DFT results

Calculations on Ir substituting for Ru in NaBa3Ru2O9 [P63/mmc] (1 in 4) with r2SCAN (remark: not the ground state; doubtful) yield a cell parameter a of 5.870 Å, a c lattice constant of 14.52 Å, an avg. dopant–NN distance (6 neighbors) of 1.941 Å and a per-atom volume change ΔV/V_0 of 0.246 %.

Calculations on I substituting for S (site 1 of 2) in Cu2ZnGeS2Se2 [Pmn21] (12.5% I) with r2SCAN yield a cell parameter a of 7.739 Å, a lattice constant b of 6.748 Å, a c lattice constant of 6.396 Å, an avg. dopant–NN distance (4 neighbors) of 2.704 Å and a per-atom volume change ΔV/V_0 of 3.853 %.

With r2SCAN, we obtain for ordered Hg₀.₂₅Zn₀.₇₅Se₀.₇₅Te₀.₂₅ [P3m1, no. 156] a cell parameter a of 4.138 Å and a c lattice constant of 13.85 Å.

Calculations on RhTeBr [C2/m, no. 12] with HSE06+D3 yield a cell parameter a of 13.49 Å, a lattice constant b of 3.720 Å, a c lattice constant of 6.766 Å, a ρ of 6.846 g/cm³, a mean nearest-neighbor separation of 2.584 Å and a lattice angle β of the conventional cell of 117.5 deg.

With r2SCAN, we obtain for SnLa₆P₂Se₃ [P-1, no. 2] a cell parameter a of 4.372 Å, a lattice constant b of 8.764 Å and a c lattice constant of 9.787 Å.

Calculations on KBaSb [P31m] with r2SCAN yield a cell parameter a of 9.027 Å and a c lattice constant of 5.226 Å.

With HSE06, we obtain for substitutional Au on the Ga site (site 1 of 2) in hexagonal gallium sesquisulfide (on 1 of 12 sublattice sites) a cell parameter a of 6.523 Å, a c lattice constant of 18.25 Å, an avg. dopant–NN distance (4 neighbors) of 2.636 Å and a per-atom volume change ΔV/V_0 of 0.547 %.

Calculations on substitutional Re on the Si site in trinickel silicide [Pm-3m, no. 221] (Re doping level: 25%) with r2SCAN yield a cell parameter a of 3.497 Å, an avg. dopant–NN distance (12 neighbors) of 2.480 Å and a per-atom volume change ΔV/V_0 of 2.871 %.

Calculations on substitutional Ga on the Sn site (next to 3 S) in ordered SnS₀.₅Se₀.₅ [R3m, no. 160] (on 1 of 14 sublattice sites) with rVV10 yield a cell parameter a of 4.059 Å, a c lattice constant of 23.66 Å, an avg. dopant–NN distance (3 neighbors) of 2.860 Å and a per-atom volume change ΔV/V_0 of -1.489 %.

Calculations on substitutional Cu on the Ni site in L10 PtNi (on 1 of 16 sublattice sites) with PBEsol yield a cell parameter a of 2.684 Å, a c lattice constant of 3.572 Å, an avg. dopant–NN distance (12 neighbors) of 2.641 Å and a per-atom volume change ΔV/V_0 of 0.189 %.

Calculations on substitutional Cd on the Rh site in Cr3Si-type RhNb₃ (Cd doping level: 25%) with r2SCAN yield a cell parameter a of 5.177 Å, an avg. dopant–NN distance (12 neighbors) of 2.942 Å and a per-atom volume change ΔV/V_0 of 1.834 %.

Calculations on Mg4Zn12S4Te11I [Cm] with r2SCAN yield a cell parameter a of 14.74 Å, a lattice constant b of 17.05 Å and a c lattice constant of 8.558 Å.

Calculations on WZrBaN₄ [P2₁/m, no. 11] with HSE06 yield a cell parameter a of 5.770 Å, a lattice constant b of 5.908 Å, a c lattice constant of 7.361 Å, a ρ of 6.525 g/cm³, a mean nearest-neighbor separation of 1.987 Å and a lattice angle β of the conventional cell of 108.2 deg.

With r2SCAN+D3(BJ), we obtain for Nb₂ZrTe₆ [C2/m, no. 12] a cell parameter a of 14.90 Å, a lattice constant b of 3.705 Å, a c lattice constant of 9.489 Å, a ρ of 6.973 g/cm³, a mean nearest-neighbor separation of 2.770 Å and a lattice angle β of the conventional cell of 108.6 deg.

With r2SCAN, we obtain for Mo₄Nb [I4/m, no. 87] a cell parameter a of 7.111 Å and a c lattice constant of 3.173 Å.

Calculations on Pt₃Ti₄ZrSi₈ [Pm, no. 6] with r2SCAN yield a cell parameter a of 7.189 Å, a lattice constant b of 3.657 Å and a c lattice constant of 9.439 Å.

With r2SCAN, we obtain for P substituting for O (site 1 of 3) in K2SrTa2O7 [I4/mmm] (1 in 14) a cell parameter a of 3.980 Å, a c lattice constant of 23.03 Å, an avg. dopant–NN distance (2 neighbors) of 2.520 Å and a per-atom volume change ΔV/V_0 of 5.391 %.

With r2SCAN, we obtain for Tl substituting for Hg (site 4 of 5) in MgHg5SeTe5 [Cm] (10% Tl) a cell parameter a of 19.99 Å, a lattice constant b of 4.624 Å, a c lattice constant of 9.254 Å, an avg. dopant–NN distance (4 neighbors) of 2.991 Å and a per-atom volume change ΔV/V_0 of 1.868 %.

With r2SCAN, we obtain for Zr₅C₂N₃ [I4/mmm, no. 139] a cell parameter a of 3.279 Å, a c lattice constant of 23.21 Å, a ρ of 6.951 g/cm³, a mean nearest-neighbor separation of 2.286 Å and a shortest interatomic distance d_min of 2.265 Å.

In experiments on Ag3SI (R3), a = 6.904, c = 8.456 Å (diffraction). With r2SCAN, we obtain for γ-silver sulfide iodide a cell parameter a of 6.919 Å and a c lattice constant of 8.547 Å.

With r2SCAN, we obtain for substitutional In on the Mn site in GaMnGe [P4/nmm, no. 129] (on 1 of 8 sublattice sites) a cell parameter a of 4.106 Å, a c lattice constant of 5.936 Å, an avg. dopant–NN distance (12 neighbors) of 2.845 Å and a per-atom volume change ΔV/V_0 of 4.671 %.

Calculations on substitutional Cd on the Zn site in ordered Mg₀.₆Zn₀.₄ [C2/m, no. 12] (on 1 of 12 sublattice sites) with r2SCAN yield a cell parameter a of 8.975 Å, a lattice constant b of 5.551 Å, a c lattice constant of 4.470 Å, an avg. dopant–NN distance (10 neighbors) of 2.946 Å and a per-atom volume change ΔV/V_0 of 1.482 %.

With r2SCAN, we obtain for substitutional Bi on the Ru site in Ru₂B₃ [P6₃/mmc, no. 194] (on 1 of 16 sublattice sites) a cell parameter a of 2.938 Å, a c lattice constant of 12.96 Å, an avg. dopant–NN distance (7 neighbors) of 2.438 Å and a per-atom volume change ΔV/V_0 of 3.560 %.

With r2SCAN, we obtain for ordered Sn₀.₁₂₅Ge₀.₇₅Si₀.₁₂₅ [Cm, no. 8] a cell parameter a of 26.70 Å, a lattice constant b of 4.073 Å and a c lattice constant of 7.059 Å.

Calculations on substitutional Li on the Na site (site 4 of 4) in MgNa₄Ge₂Se₆ [C2, no. 5] (on 1 of 8 sublattice sites) with r2SCAN yield a cell parameter a of 7.664 Å, a lattice constant b of 11.89 Å, a c lattice constant of 7.097 Å, an avg. dopant–NN distance (6 neighbors) of 2.929 Å and a per-atom volume change ΔV/V_0 of -1.484 %.

With r2SCAN, we obtain for substitutional Cd on the Pd site (15-fold site) in Pd₁₂Ca [P6/mmm, no. 191] (Cd doping level: 8.33%) a cell parameter a of 5.249 Å, a c lattice constant of 9.142 Å, an avg. dopant–NN distance (15 neighbors) of 3.039 Å and a per-atom volume change ΔV/V_0 of 2.010 %.

Calculations on MgCa₂O₃ [P-3m1, no. 164] with HSE06 yield a cell parameter a of 3.258 Å and a c lattice constant of 7.996 Å.

Calculations on substitutional Be on the Mg site in magnesia (on 1 of 27 sublattice sites) with HSE06 yield a cell parameter a of 4.193 Å, an avg. dopant–NN distance (6 neighbors) of 2.109 Å and a per-atom volume change ΔV/V_0 of -0.461 %.

Calculations on HfZr2Ti5N4 [Pmm2] with r2SCAN yield a cell parameter a of 3.133 Å, a lattice constant b of 7.379 Å and a c lattice constant of 7.131 Å.

With r2SCAN, we obtain for substitutional N on the P site (site 4 of 4) in Al₃In₃P₄As₂ [P3m1, no. 156] (on 1 of 12 sublattice sites) a cell parameter a of 4.029 Å, a c lattice constant of 19.77 Å, an avg. dopant–NN distance (4 neighbors) of 2.153 Å and a per-atom volume change ΔV/V_0 of -2.929 %.

Calculations on substitutional Ru on the Fe site in Ni₄CoFe₂ [I4/mmm, no. 139] (Ru doping level: 25%) with PBEsol yield a cell parameter a of 2.472 Å, a c lattice constant of 24.50 Å, an avg. dopant–NN distance (12 neighbors) of 2.491 Å and a per-atom volume change ΔV/V_0 of 1.057 %.

With PBEsol, we obtain for FeNaCs₂Br₆ [I4/mmm, no. 139] (remark: not the ground state) a cell parameter a of 7.653 Å and a c lattice constant of 10.82 Å.